## Ba2GdInTe5 (space group Cmc21)
optB88-vdW results
energy of formation: -1.39 eV per atom

## half-Heusler hafnium nickel tin (space group F-43m)
r2SCAN0 results
computed least direct gap: 2.35 eV

## spinel zinc cobaltite, at the r2SCAN+U geometry
r2SCAN0 results
computed band gap: 5.34 eV
observed: ZnCo2O4 (Fd-3m): band gap 1.3 eV (film, x-ray photoemission and absorption with optical spectroscopy)

## Sr2Si5N8 (space group Pmn21)
PBEsol results
computed least direct gap: 3.19 eV
observed: optical gap 4.4 eV (approximate, reflection spectrum)